Benchmark for Sr5Mo2N7 (P-1)

Volume. In the lab it is 17.53 Å³/atom (diffraction). Calculations give 17.56 Å³/atom with r²SCAN+rVV10, 17.84 Å³/atom with DFT (r2SCAN) and 17.81 Å³/atom with hybrid DFT (HSE06).